compound & symmetry & system & experiment & theory & remark & result \\
\hline
monoclinic Au2InBi2 & P21/m & - & - & SevenNet-0 (machine-learned potential) & doubtful: it relaxed to a cell whose proportions differ from the given one's by over 8%; without LO-TO splitting & highest-frequency Γ mode without LO–TO splitting 115 1/cm \\
hexagonal Ti3Pd2PtIn3 & P-62m & +3.6% uniaxial strain along [0001], other dimensions held & - & HSE06 & - & magnetic moment 0.31 Bohr magnetons per atom \\
monoclinic C12H8AuN5O3 & C2 & -1.5% biaxial strain in the (001) plane & - & r²SCAN+D3(BJ) & - & hole effective mass (harmonic mean over directions) 2.121 m_0; elastic strain energy 0.725 meV per atom; avg. in-plane stress (+ = tension) -0.500 GPa \\
TiNi2In & P4/mmm & - & - & HSE06 & - & mean atomic volume 14.3 A^3/atom \\
monoclinic MoPtSe3Te & Cm & at 1.5 GPa & - & HSE06 & - & density of states N(E) averaged over approximately EF ± 0.2 eV 0.405 states/eV per atom \\
monoclinic PbVO3 & P21/m & spins alternating (010) planes & - & r²SCAN & - & magnetic moment 0.00 Bohr magnetons per atom \\
rhombohedral MoNi4 & R-3m & on the lattice of MoPd4 & - & PBEsol & - & bulk modulus K 31 GPa \\
monoclinic TiV6Mn2 & C2/m & - & - & PBEsol & - & lowest optical phonon frequency at Γ (imaginary shown as negative) 100.8 1/cm \\
hexagonal CuAl3 & P63/mmc & - & - & HSE06 & - & computed E_gap 0.00 eV \\
rhombohedral Cd2Zn3S3Te2 & R3m & - & - & PBEsol & - & mean atomic volume 24.8 A^3/atom \\
monoclinic CaY2Au2AgIn3 & Cm & - & - & LDA & doubtful: it includes the strain energy of another functional's geometry & relative energy vs. Amm2 ordering -3.521 meV per atom \\
orthorhombic CuFeCoSnGe & Pmma & spins 90° spiral & - & PBEsol & doubtful & energy difference E − E(ferromagnetic start) 35.80 meV per Fe atom \\
rhombohedral LaAlO3 & R-3c & - & C11 = 337 GPa (Brillouin scattering and ultrasound), C12 = 151 GPa (Brillouin scattering and ultrasound) & PBEsol & doubtful: two programs disagree under PBEsol & second-order elastic constant C11 293.6 GPa; second-order elastic constant C12 189.6 GPa \\
orthorhombic Co3PdNi2 & Amm2 & - & - & PET-OMat-S (machine-learned potential) & - & bulk modulus K 171 GPa \\
Ga8TeSe4S3 & P3m1 & -2.4% biaxial strain in the (0001) plane & - & r²SCAN+D3(BJ) & - & mean atomic volume 23.2 A^3/atom \\
rhombohedral Ag2Cr3NbS8 & R-3m & spins up-up-down & - & HSE06 & - & magnetic moment 0.21 Bohr magnetons per atom \\
tetragonal ZrMn2P2 & I4/mmm & - & - & optB88-vdW & doubtful: it includes the strain energy of another functional's geometry & formation energy per atom -0.81 eV/atom \\
Ti2Pt3S3Se7 & P3m1 & at 2 GPa & - & r²SCAN+D3(BJ) & - & lattice constant a 3.597 Å; c 26.56 Å; D_calc 7.421 g/cm^3; mean nearest-neighbor separation 2.474 Å; shortest Ti–neighbor distance in the first coordination shell 2.447 Å; first-shell Ti bond distance (max.) 2.570 Å \\
cubic Ni3In & Pm-3m & spins ferromagnetic & - & r²SCAN & - & mean atomic volume 12.7 A^3/atom \\
tetragonal Nb3Ru4Cu & I4/mmm & - & - & HSE06 & doubtful: it includes the strain energy of another functional's geometry & formation energy per atom -0.41 eV/atom \\
tetragonal CrPt6Sn & P4/mmm & on the lattice of CrRh6Sn & - & PBEsol & - & density of states N(E) averaged over approximately EF ± 0.2 eV 0.931 states/eV per atom; spin polarisation of the electronic states near the Fermi level 58.68 %; largest atomic spin magnetic moment 2.497 Bohr magnetons \\
trigonal UCu2P2 & P-3m1 & +2.25% biaxial strain in the (10-10) plane & - & HSE06 & - & magnetic moment 0.40 Bohr magnetons per atom \\
Mn2GeCl6 & C2/m & spins up-down-up-down & - & r²SCAN+rVV10 & - & magnetic moment 0.00 Bohr magnetons per atom \\
tetragonal MnCo2Ga3 & P4/mmm & at 12 GPa & - & PBEsol & - & density of states N(E) averaged over approximately EF ± 0.2 eV 0.430 states/eV per atom; spin polarisation of the electronic states near the Fermi level -5.60 %; largest atomic spin magnetic moment 2.127 Bohr magnetons; magnetocrystalline anisotropy K per atom (K > 0 for an easy axis) 0.076 meV per atom; magnetocrystalline anisotropy energy density (positive for an easy axis) 1.085 MJ/m³; orbital contribution to the magnetic moment of the most magnetic element 0.028 Bohr magnetons \\